[SOGGA] orthorhombic Ti2SSe3 (Pmm2) (remark: doubtful: the average over energy may be far from the value at the Fermi level itself, and can even change the other way): DOS within ~0.4 eV of E_F = 0.550 states/eV per atom
[CHGNet 0.3.0 (machine-learned potential)] Ca3SnNb2O9 (P-3m1): minimum optical phonon frequency ω_min at the Γ point (imaginary modes negative) = -151.5 1/cm
[r2SCAN-L] cubic TiCoPtAl (F-43m): formation energy = -0.81 eV per atom
[PET-MAD-S 1.6 (machine-learned potential)] Sn5SiC4 (Cm): formation energy = 0.75 eV per atom
[DFT (LDA)] tetragonal Ti2Nb2WRu3 (P4mm), P4mm ordered phase, 17% dissimilar pairs: DOS within ~0.4 eV of E_F = 0.675 states/eV per atom
[SevenNet-l3i5 (machine-learned potential)] Ba2PtCuAl4 (Amm2): cell volume per atom = 24.4 A^3/atom
[DFT (r2SCAN)] SbGaO2S (P4mm): computed band gap = 1.21 eV
[DFT (r2SCAN)] orthorhombic In2BiS4 (Imma): maximum distance from S to its first-shell neighbors = 2.831 Å
[rSCAN] trigonal Mg2TaO3 (P-3m1): computed band gap = 0.00 eV
[HSE06+D3(BJ)] C4N5S3 (P-1), at 3 GPa: cell volume per atom = 11.9 A^3/atom [measured: C4N5S3 (P-1) at ambient pressure: volume 14.26 Å³/atom (293 K, diffraction)]
[hybrid DFT (HSE06)] cubic Sc3GeN (Pm-3m), at 3 GPa: computed band gap = 0.00 eV
[PET-OMAD-S (machine-learned potential)] tetragonal β-Bi2O3: cell volume per atom = 16.7 A^3/atom [measured: volume 16.88 Å³/atom (diffraction)]
[PET-OMat-S (machine-learned potential)] Hf6VCrMn8 (I4/mmm): bulk modulus B_0 = 126 GPa
[DD-RSH-CAM] triclinic C10H6Cl2N2S2 (P-1), at 2 GPa: computed minimum direct band gap = 4.435 eV
[TM] tetragonal Pb2Cr3As2O2 (I-4m2) (remark: doubtful): magnetic moment = 0.38 μ_B/atom
[r2SCAN+D3(BJ)] triclinic C14H16Cl2N2O6 (P-1): cell parameter a = 4.931 Å, unit cell dimension b = 7.205 Å, c-axis length = 11.74 Å, mass per unit volume = 1.671 g/cm³, mean nearest-neighbour distance = 1.161 Å, shortest center-to-vertex distance in the C coordination polyhedron = 1.086 Å [measured: a = 4.966, b = 7.477, c = 11.845 Å (single crystal, 180 K, single-crystal X-ray diffraction, on the paper's own axes)]
[DFT (PBEsol)] GaAlNSb (Cm), Cm order with 50% unlike pairs: cell volume per atom = 18.2 A^3/atom
[AM05] tetragonal AgCuZnSiTe4 (I-4): bulk modulus B_0 = 50 GPa
[r2SCAN+D3(BJ)] orthorhombic CaTiH5 (Imma): magnetic moment = 0.14 μ_B/atom
[DFT (r2SCAN)] tetragonal WCo3Ni4 (I4/mmm): computed band gap = 0.00 eV
[HSE06+D3] monoclinic C2H4N2Se2 (P21/c), at 1 GPa: cell parameter a = 3.969 Å, unit cell dimension b = 7.945 Å, c-axis length = 8.361 Å, mass per unit volume = 2.790 g/cm³, mean nearest-neighbour distance = 1.206 Å, shortest center-to-vertex distance in the H coordination polyhedron = 1.030 Å
[DFT (r2SCAN)] rhombohedral SbInF6 (R-3), biaxially strained by -0.75% in the (0001) plane: out-of-plane strain ε_⊥ for the (0001) orientation = 0.551 %
[DFT (r2SCAN)] monoclinic Pd2Co8Ni (C2/m): cell volume per atom = 11.6 A^3/atom
[PET-OMat-S (machine-learned potential)] Hf2CoNiSi2Ge2 (P1), P1 order with 38% unlike pairs: energy per atom referenced to the Pm-ordered phase with 75% unlike pairs = -1.442 meV atom⁻¹